Compound  Symmetry  Functional  Remark  Result  experiment
Fe3Al  Fm-3m  rev-vdW-DF2  -  local spin moment on Fe 2.38 μ_B  ordered moment 2.14 μB (D03, for Fe, the other Fe site, not Fe1)
scheelite-type barium molybdate  I4_1/a  SCAN  -  V/N 16.6 A^3/atom  volume 16.67 Å³/atom (298 K, diffraction)
Ba3Gd2P4S16  Pbcn  vdW-DF2  -  lattice parameter a 19.767 Å; b 10.579 Å; unit cell dimension c 13.062 Å  a = 19.127, b = 10.28, c = 12.648 Å (293 K, diffraction, on the paper's own axes)
schafarzikite (FeSb2O4)  -  HSE06  the highest polar mode's  TO phonon wavenumber at the Brillouin zone centre 709 cm^-1  -